Computed values

WRuCo4 (F-43m, no. 216) by PBEsol → formation energy 0.03 eV per atom
SnSi3Bi4S4 (P1) by PET-OMat-S+D3(BJ) (machine-learned potential) → volume 27.1 Å³ per atom
Pb2FeH6 (Fm-3m, no. 225) by PBEsol → volume 10.7 Å³ per atom
Y2FeC (Immm, no. 71), AFM, alternating (110) planes by PBEsol → net magnetic moment 0.00 μB per atom
CuAu5In2 (Pmm2), +2% biaxial strain in the (010) plane, other dimensions held by r2SCAN (remark: doubtful: the k-mesh, or the interpolation on it, may be too coarse) → density of states within about 0.2 eV of the Fermi level 0.310 states/eV per atom
SbIn3S4Te2 (Cm) by HSE06 → formation energy -0.42 eV per atom
ScAgS2 (P3m1, no. 156) by MACE-MPA-0 (machine-learned potential) → volume 21.3 Å³ per atom
CsKPdSi2 (P3m1, no. 156), at the lattice parameters of CsRbPdSi2 by HSE12 → computed smallest direct gap 1.164 eV
PtAl4Pb (P4/mmm, no. 123) by HSE06 (remark: without LO-TO splitting) → highest zone-center phonon frequency 361 cm⁻¹
Mn2Co4AlSn (R-3m, no. 166) by optPBE-vdW → net magnetic moment 1.13 μB per atom
Zr2BN (Cmcm, no. 63) by r2SCAN → formation energy -1.38 eV per atom
Ca2SSe (I-42d) by PBEsol → elastic constant C33 39.20 GPa, elastic constant C44 10.47 GPa, Poisson's ratio (Hill average) 0.432, longitudinal speed of sound in a polycrystal 4.287 km/s, transverse speed of sound in a polycrystal 1.479 km/s, elastic Debye temperature 157.3 K
C18H12N2O2 (P-1, no. 2) by OFR2 → computed band gap 1.16 eV [observed: C18H12N2O2 (P-1): optical gap 2.1 eV (film, UV-Vis absorption onset)]
MoAu2 (P6/mmm, no. 191) by LDA (remark: doubtful: it includes the strain energy of another functional's geometry) → formation energy 0.36 eV per atom
La2Co2SiGeP2 (P21/m, no. 11), AFM, alternating (010) planes by HISS → net magnetic moment 0.00 μB per atom
TlCu3Se2 (C2/m, no. 12), (001) in-plane biaxial strain of +1.5% by PBEsol → energy relative to the unstrained cell 1.741 meV/atom, mean in-plane stress, positive in tension 0.970 GPa
Li2InMnSe4 (P2/m, no. 10) by r2SCAN → net magnetic moment 0.50 μB per atom
K2InBiI6 (R3, no. 146) by PBEsol → volume 45.2 Å³ per atom
V2W2Mo3 (C2/m), -2.25% biaxial strain in the (001) plane by MS-B86bl → computed band gap 0.00 eV
Cr3Ge (Pm-3n), +1% uniaxial strain along [111] by HSE06 → density of states within about 0.2 eV of the Fermi level 0.466 states/eV per atom
V2Co4PtGeSi4 (I4mm, no. 107), pressurized to 10 GPa by r2SCAN → volume 11.2 Å³ per atom
In5NAs4 (I4/mmm, no. 139) by HSE06 → computed band gap 0.00 eV
HfNi2Al5 (I4/mmm), -3% biaxial strain in the (001) plane by HSE12s → computed band gap 0.00 eV
Mg2Zr2Mn (I4/mmm, no. 139), [110] axis strained uniaxially by -3% by r2SCAN → computed band gap 0.00 eV